First-principles data

Cs3RbCu2As2 in Pm / vdW-DF3-opt1 / V/N: 32 A^3/atom
Mg2GeO4 in Fd-3m, +2.4% uniaxial strain along [001] / r2SCAN-L / V/N: 10 A^3/atom [experiment: unstrained Mg2GeO4 (Fd-3m): volume 10.01 Å³/atom (diffraction)]